Computed values

ordered Cs0.5Rb0.5Os2O6 (I-4m2), -1% (001) biaxial strain by GGA-PBEsol → V/N 14.2 Å³/atom
ordered ScIn0.5Ga0.5Se3 (R3), -2% (0001) biaxial strain by SevenNet-0 (machine-learned potential) → V/N 24.1 Å³/atom
B20 NiSi (P213) by SCAN → V/N 11.0 Å³/atom [experimental value: NiSi (Pnma): volume 12.10 Å³/atom (diffraction)]
ordered Ga0.75Al0.25P0.5As0.5 (Amm2) by PBEsol+D3 → V/N 21.5 Å³/atom